Calculated properties

Within r²SCAN, orthorhombic ordered GaAs0.375Sb0.625 (space group Amm2, No. 38) is found to have an a of 4.222 Å, a b-axis lattice constant of 8.444 Å and a c of 23.75 Å. The (001) surface of ScZrGe (space group P4/nmm) (22.5 Å film) was studied in r²SCAN, where its electron work function equals 3.10 eV. Within BLYP, a neutral Al vacancy (site 1 of 6) in Al6P3As2Sb (space group Cm) (36-atom cell, from the pure elements) (remark: doubtful: it includes the strain energy of another functional's geometry) is found to have a ΔEf of 3.24 eV. the orthorhombic Ta6RhPt5 (0 0 1) surface (space group Immm, No. 71) (17.8 Å thick) was studied in r²SCAN, where its average distance from each atom to its closest neighbor equals 2.781 Å, its z_max − z_min of the slab's atomic positions equals 15.86 Å and its separation of the closest pair of atoms equals 2.744 Å. the trigonal CaIr2O6 (11-20) surface (space group P-31m, No. 162) (7.9 Å thick) was studied in r²SCAN, where its average distance from each atom to its closest neighbor equals 1.943 Å, its z_max − z_min of the slab's atomic positions equals 7.183 Å and its separation of the closest pair of atoms equals 1.797 Å. Al_In[0] (site 2 of 2) in rhombohedral ScIn2AlO6 (space group R3, No. 146) (vs. pure elements, 40 atoms/cell) was studied in PET-OMat-S (machine-learned potential), where its ΔEf equals -3.05 eV. Ge_Ga in chalcopyrite copper gallium telluride (sublattice concentration 1/8) was studied in PBEsol, where its substitution energy equals 1.17 eV. Within PBEsol, a neutral Au vacancy in KAuC2 (space group P4/mmm) (32-atom cell) is found to have an average nearest-neighbor outward relaxation at the defect site of -0.015 Å and a maximum host-atom displacement of 0.117 Å. the trigonal RbGaSbH (11-20) surface (space group P3m1, No. 156) (10.9 Å thick) was studied in HISS, where its theoretical direct band gap equals 2.383 eV. trigonal NbW4Mo (space group P3m1, No. 156) was studied in SOGGA, where its N(E) within ~0.4 eV of EF equals 0.457 states/eV per atom. Within PBEsol, Fe2RuSn3 (space group Imma) is found to have a formation energy from the elements of -0.08 eV/atom. Within r²SCAN, a neutral Mg-on-Sr antisite in Sr2MgGa3Sn4 (space group P-4m2) (30-atom cell, from the pure elements) (remark: doubtful) is found to have a ΔEf of 2.55 eV. Within PBEsol, Re_Al in Nb2AlC MAX phase (sublattice concentration 1/8) is found to have a N(E) within ~0.4 eV of EF of 0.439 states/eV per atom. Within HSE06, the trigonal Fe2Co3Pd3 (11-20) surface (space group P3m1, No. 156) (6.6 Å thick) is found to have a net magnetization of 1.69 μ_B/atom. Within HSE06, the monoclinic Ba2SrWO6 (0 1 0) surface (space group C2/m, No. 12) (6.0 Å thick) is found to have a theoretical Eg of 3.53 eV. tetragonal CuNiO2 (space group I4122, No. 98) was studied in PBEsol+DMFT, where its largest local d moment surviving at long times in the paramagnet equals 1.800 μ_B and its largest instantaneous d-shell magnetic moment equals 1.855 μ_B. monoclinic Ca2ScBiO6 (space group P21/c, No. 14) was studied in HSE06, where its separation of the closest pair of atoms equals 2.081 Å. trigonal SrCaAu2Zn2 (space group P-3m1, No. 164) was studied in PET-MAD-S 1.6 (machine-learned potential), where its volume equals 23.6 Å^3/atom. Within r²SCAN, Mo_Nb (14-fold site) in tetragonal Ta3Nb4Fe (space group P4/mmm, No. 123) (sublattice concentration 1/16) (remark: doubtful: it includes the strain energy of another functional's geometry) is found to have a substitution energy of 0.17 eV. Within SOGGA, Vac_In[0] (next to 2 N) in orthorhombic In4NAs3 (space group Amm2, No. 38) (vs. pure elements, 32 atoms/cell) (remark: doubtful: it includes the strain energy of another functional's geometry) is found to have a ΔEf of 2.27 eV. Within r2SCAN+D3(BJ), a neutral Se vacancy (site 4 of 4) in TaPt3S4Se4 (space group P3m1) (36-atom cell) is found to have a N(E) within ~0.4 eV of EF of 0.302 states/eV per atom. Within rev-vdW-DF2, tetragonal Fe8S4Te3Se (space group I4mm, No. 107) is found to have a volume of 18.3 Å^3/atom. Mo_P in orthorhombic copper selenophosphate (Cu3PSe4) (space group Pmn21, No. 31) (sublattice concentration 1/4) was studied in HSE06, where its theoretical maximum gap around the Fermi energy equals 0.659 eV, its theoretical gap between the highest occupied and lowest unoccupied levels equals 0.659 eV, its total spin moment ms of the cell equals 1 μ_B and its maximum local spin moment equals 0.810 μ_B. Experimentally, undoped Cu3PSe4 (Pmn21) has a band gap of 1.4 eV (powder, 295 K, diffuse reflectance). Within r²SCAN, Ni substituting for Pd (4-fold site) in Y2Pd3RhGe4 (space group C222) (1 in 9) is found to have an a of 5.839 Å, a b-axis lattice constant of 5.847 Å, a c of 10.47 Å, an average distance from the dopant site to its 4 nearest neighbors of 2.371 Å and a ΔV_atom/V_atom of -0.700 %.